DFT results

At the rVV10 level, Bi3SbS2Se4 in Pm shows a volume of 28.5 Å³ per atom. At the MACE-MPA-0 (machine-learned potential) level, the lithium copper oxide Li3Cu2O4 in C2/m shows a volume of 10.5 Å³ per atom. Experimentally, it has a volume of 9.74 Å³/atom (diffraction).